At the HSE06 level, La4SbTe3 (Cmmm) shows a lowest ω_opt(Γ) (< 0 if imaginary) of 51.23 cm-1.
According to MACE-MPA-0 (machine-learned potential), AlAuSe₄Si (I4̄) has a polycrystalline shear modulus in the Voigt-Reuss-Hill approximation of 16.23 GPa, a Young's modulus E in the Hill approximation of 42.55 GPa, an elastic stiffness coefficient c11 of 54.65 GPa, an elastic stiffness coefficient c12 of 25.95 GPa, an elastic stiffness coefficient c13 of 31.72 GPa and an elastic stiffness coefficient c33 of 50.25 GPa.
At the MS1 level, CNSi₂Ti₄ (P3̄m1) shows a formation energy per atom of -0.99 eV per atom.
At the r2SCAN level, AgAuK₂Te₂ (P6̄m2) shows an elastic stiffness coefficient c33 of 26.81 GPa, an elastic stiffness coefficient c44 of 11.60 GPa, a Poisson's ratio (Hill) of 0.271, a longitudinal sound velocity vl (polycrystalline) of 2.992 km s⁻¹, an aggregate shear-wave velocity VS of 1.677 km s⁻¹ and a Debye temperature ΘD from the average sound velocity of 175.8 K.
According to vdW-DF2, Co₂Cu₃Mo₃ (R32) has an average DOS within approximately ±0.2 eV of the Fermi level of 0.984 states/eV per atom.
At the PBEsol level, Li2ZnTi3O8 (P213) (-0.8% biaxial strain in the (001) plane) shows a static relative permittivity of 29.5. Measurements on unstrained Li2ZnTi3O8 (alloy, P4332) find a static permittivity of 26.8 (Hakki-Coleman microwave resonator).
According to PBEsol, AlKO₂ (Pbca) (-0.8% biaxial strain in the (001) plane) (remark: without LO-TO splitting) has a highest Γ-point phonon frequency of 904 cm-1.
According to AM05, MoRu₂Ti (P4/mmm) (-1.6% biaxial strain in the (100) plane) (remark: doubtful: the average over energy may be far from the value at the Fermi level itself, and can even change the other way) has an average DOS within approximately ±0.2 eV of the Fermi level of 0.762 states/eV per atom.
At the PET-OMat-S (machine-learned potential) level, hcp Fe (P6₃/mmc) (+2% uniaxial strain along [1-100]) shows an energy relative to the unstrained structure of 3.950 meV/atom and an axial stress under uniaxial loading (tensile positive) of 6.216 GPa.
At the MACE-MPA-0+D3(BJ) (machine-learned potential) level, perovskite GeMgO₃ (remark: without LO-TO splitting) shows a highest Γ-point phonon frequency of 730 cm-1. In experiments on GeMgO3 (R-3), the highest zone-centre phonon is 719 cm⁻¹ (powder, 293 K, Raman spectroscopy).
At the PBEsol level, TiRu2Si (Fm-3m) (-0.5% uniaxial strain along [110]) shows an average DOS within approximately ±0.2 eV of the Fermi level of 0.035 states/eV per atom, an energy relative to the unstrained structure of 0.409 meV/atom and an axial stress under uniaxial loading (tensile positive) of -1.761 GPa.
According to PBEsol, Al₂CoRu₂ (R3m) has a crystallographic density Dx of 7.873 g/cm³, an average nearest-neighbor distance of 2.526 Å, a unit-cell edge length a of 2.711 Å, a lattice parameter c of 31.31 Å and an Al-site bond length averaged over the 12 nearest neighbours of 2.695 Å.
At the r2SCAN level, C₄H₇BrINTe₂ (Cc) shows a direction-averaged hole mass mh (harmonic mean) of 2.192 m_e.
At the MS2 level, GeH2Cl2 (C2/m) shows a calculated lowest direct bandgap of 3.331 eV.
According to SevenNet-0 (machine-learned potential), Ge₂Mn₂Sm (I4/mmm) has an average volume per atom of 17.4 A^3/atom.
At the r2SCAN level, AgAsCa (P6̄m2) shows an incompressibility of 60 GPa.
At the MS-PBEl level, As₄BePbSn₂ (I4̄) (remark: doubtful: it includes the strain energy of another functional's geometry) shows a formation energy per atom of 0.03 eV per atom.
At the LDA level, IrMn (P4/mmm) (+1.5% biaxial strain in the (001) plane) shows an average of the two in-plane principal stresses (tension taken as positive) of 7.202 GPa.
According to MACE-MPA-0 (machine-learned potential), AgAlZrTe4 (I-4) has an elastic stiffness coefficient c44 of 7.84 GPa, a Poisson's ratio (Hill) of 0.299, a longitudinal sound velocity vl (polycrystalline) of 2.049 km s⁻¹, an aggregate shear-wave velocity VS of 1.096 km s⁻¹ and a Debye temperature ΘD from the average sound velocity of 109.1 K.
According to r2SCAN, Ag₃Pd₂Sn (C2) (at 5 GPa) has a unit-cell edge length a of 8.607 Å, a b of 5.040 Å, a lattice parameter c of 5.506 Å, a crystallographic density Dx of 11.03 g/cm³, an average nearest-neighbor distance of 2.777 Å and a shortest Pd–X distance (X in the first shell) of 2.767 Å.
At the PET-OMat-S (machine-learned potential) level, PtYb (Pm3̄m) (+2.4% biaxial strain in the (111) plane) shows an energy relative to the unstrained structure of 12.60 meV/atom and an average of the two in-plane principal stresses (tension taken as positive) of 4.095 GPa.
According to PBEsol, Co₃Mo₂Ru₇ (Pm) (+4.5% shear strain between [100] and [010]) has a calculated band gap of 0.00 eV.
According to PBEsol+SOC, FeNiPdV (P2/m) (on the lattice of MnFePdNi) has a net magnetization of 0.60 μB per atom.
At the MACE-MPA-0 (machine-learned potential) level, N₄Sn₃ (Pnma) shows an average volume per atom of 12.9 A^3/atom.
At the PBEsol level, C₄NiS₈Ta₈ (R3̄m) (+0.5% biaxial strain in the (0001) plane) shows a unit-cell edge length a of 6.557 Å, a lattice parameter c of 24.98 Å, a crystallographic density Dx of 9.700 g/cm³, an average nearest-neighbor distance of 2.286 Å, a shortest S–X distance (X in the first shell) of 2.353 Å and a d_max from S to its first coordination shell of 2.517 Å.
According to SevenNet-0 (machine-learned potential), BaBi₂O₅Pd (P4/mbm) has a lowest ω_opt(Γ) (< 0 if imaginary) of -105.5 cm-1.
At the PET-MAD-S 1.6 (machine-learned potential) level, MgTe₃Zn₂ (Imm2) shows a formation energy per atom of -0.75 eV per atom.
At the PBEsol+DMFT level, BaLaNiO₆Sb (Cm) (on the lattice of BaLaNiBiO6) shows a long-time d-shell moment in the paramagnet (maximum over sites) of 1.871 μB and a largest unscreened (instantaneous) d-shell local moment of 1.909 μB.
According to LDA, UPt4B (P6/mmm) (+0.5% biaxial strain in the (11-20) plane) has an average volume per atom of 15.6 A^3/atom.
According to vdW-DF3-opt2, AlCu₃GaHf₂Ni (P3m1) (at 2.5 GPa) has an average DOS within approximately ±0.4 eV of the Fermi level of 0.433 states/eV per atom.
At the PBEsol level, Sr2In6Ga (P-3m1) (remark: doubtful) shows an average DOS within approximately ±0.2 eV of the Fermi level of 0.399 states/eV per atom.
According to PET-OMat-S (machine-learned potential), MnPtCo3Ni3 (Amm2) has a lowest ω_opt(Γ) (< 0 if imaginary) of 108.8 cm-1.